Task: estimate the r2SCAN result for N4Na2Ti3 (P-3m1).
Answer: incompressibility 103 GPa

Q: What does r2SCAN give for ReN2 (rhenium dinitride) (Fd-3m)?
A: The incompressibility is 138 GPa.

Task: estimate the r2SCAN result for Cu12VAs3S16 (R3c).
Answer: incompressibility 69 GPa

Experiment gives Ca2Sb2O7 (Imma) a bulk modulus of 154.6 GPa (295 K, high-pressure X-ray diffraction to 9.23 GPa).
Task: estimate the r2SCAN result for pyrochlore calcium pyroantimonate.
Answer: incompressibility 164 GPa

Task: estimate the r2SCAN result for CaMnZnP2 (P21/m).
Answer: incompressibility 69 GPa

Q: What does r2SCAN give for Cr3Pt2Te4 (P3m1)?
A: The incompressibility is 37 GPa.

Q: What does r2SCAN give for Y3ZrCr6Mn2Al6C6 (Cm)?
A: The incompressibility is 125 GPa.

Task: estimate the r²SCAN+U result for Co2O5V (Pnnm).
Answer: incompressibility 85 GPa

Q: What does r2SCAN give for In3Ni2Rh (Cmmm)?
A: The incompressibility is 122 GPa.

Task: estimate the r2SCAN result for B3Zr (P6_3/mmc).
Answer: incompressibility 195 GPa

Task: estimate the r²SCAN+rVV10 result for Ca2CdO3 (I4/mmm).
Answer: incompressibility 129 GPa

Task: estimate the r2SCAN result for CrGa2Hf6Mn3N2 (Imma).
Answer: incompressibility 143 GPa

Task: estimate the r²SCAN+rVV10 result for Hf3S8Sr2 (C2/m).
Answer: incompressibility 59 GPa

Task: estimate the r²SCAN+rVV10 result for K2TiO3 (potassium metatitanate) (Cmcm).
Answer: incompressibility 65 GPa

Q: What does r2SCAN give for CoRh2Sr7 (Cmc2_1)?
A: The incompressibility is 24 GPa.

Q: What does r2SCAN give for Sr2TiReO6 (I4/m)?
A: The incompressibility is 186 GPa.